Computed values

CsMgIrCl6 [P312]; DFT (r2SCAN); atomic volume: 30.1 Å³ per atom
LiPdSr2As2 [P-6m2], uniaxially strained by +1% along [010]; hybrid DFT (HSE06); calculated electronic band gap: 0.00 eV
Cu3Rh5 [Cmmm], in the Pt5Cu3 lattice; DFT-PBEsol; elastic-constant Debye temperature TD: 349.2 K
Ni2B [I4/mcm]; PET-OMAD-S (machine-learned potential); atomic volume: 8.5 Å³ per atom; vs expt.: volume 8.82 Å³/atom (diffraction)
FeAu2Ag6 [C2/m]; DFT-PBEsol; mass per unit volume: 12.46 g/cc; average nearest-neighbor distance: 2.780 Å; lattice constant a: 12.38 Å; lattice parameter b: 3.967 Å; unit cell dimension c: 6.299 Å; lattice angle β of the conventional cell: 109.1 deg
In3GaPAs3 [P3m1], +1.5% biaxial strain in the (0001) plane; DFT (LDA); E_strained − E_unstrained: 4.471 meV/atom; average in-plane stress (tensile positive): 2.005 GPa
Fe3CoTa4 [P4/mmm]; DFT-PBEsol (remark: without LO-TO splitting); highest phonon wavenumber at q = 0 (without LO–TO splitting): 219 cm^-1
MoBr3 [Pm-3m]; DFT (r2SCAN) (remark: not the ground state; doubtful: the run may have ended in a false, metastable or unconverged electronic or spin state); atomic volume: 32.9 Å³ per atom; vs expt.: MoBr3 (Pmmn): volume 28.70 Å³/atom (298 K, diffraction)
CdRuBa2O6 [Fm-3m]; DFT-PBEsol; formation energy: -1.84 eV per atom
Ag2Sb2MnSe6 [C2], ordering with C2 symmetry, 44% of pairs unlike; DFT (r2SCAN); calculated electronic band gap: 0.00 eV
Al3CoTi4 [Cm], +0.5% biaxial strain parallel to (001); DFT (r2SCAN); calculated electronic band gap: 0.00 eV
Co4RuNb [F-43m], +0.75% biaxial strain parallel to (111); rSCAN; calculated electronic band gap: 0.00 eV
4H-SiC, relaxed from P63mc; DFT (r2SCAN); calculated electronic band gap: 2.60 eV; vs expt.: band gap 3.2 eV (4H, 300 K)
CoPtGeSi [P4mm], in the PtTiGeSi lattice; DFT (r2SCAN) (remark: doubtful); mean density of states in a window of roughly ±0.2 eV centred on EF: 0.497 states/eV per atom; spin polarization near EF: -52.76 %
Ba3Sc2Cr2As2O5 [I4/mmm], -3% biaxial strain in the (100) plane, other dimensions held; DFT (r2SCAN); average nearest-neighbor distance: 2.313 Å; shortest center-to-vertex distance in the As coordination polyhedron: 2.502 Å; largest As–ligand distance in the first coordination shell: 2.528 Å
tetragonal rutile SnO2; hybrid DFT (HSE06); calculated electronic band gap: 2.93 eV; vs expt.: band gap 3.5 eV (n-type electrode)
PdPt2Fe [Pmmm]; HISS; atomic volume: 14.6 Å³ per atom
InAu2Ag [Cmc2_1]; hybrid DFT (HSE06) (remark: without LO-TO splitting); highest phonon wavenumber at q = 0 (without LO–TO splitting): 152 cm^-1
Ag9Cu [C2/m], at 16 GPa; PET-OMat-S (machine-learned potential); atomic volume: 15.3 Å³ per atom
C2H6Cl5SeTa [Cmc2_1], sheared by +3.38% between the [001] and [100] axes; DFT (LDA) (remark: doubtful); electron effective mass: 3.76 m_e
Sr2Zn3Ga4Sn [P-4m2]; AM05 (remark: doubtful: it includes the strain energy of another functional's geometry); formation energy: -0.36 eV per atom
FeMnPt4Ni4 [P4mm]; WC (remark: not the ground state); mean density of states in a window of roughly ±0.2 eV centred on EF: 1.215 states/eV per atom; spin polarization near EF: -41.95 %; largest atomic spin magnetic moment: 3.692 μB
Al2InN2As [P3m1]; vdW-DF2 (remark: doubtful); reflectivity R(λ = 589 nm): 32.04 %; refractive index at 589 nm: 1.813
AgNi2Mo [P4/mmm]; rMS-RPBEl; calculated electronic band gap: 0.00 eV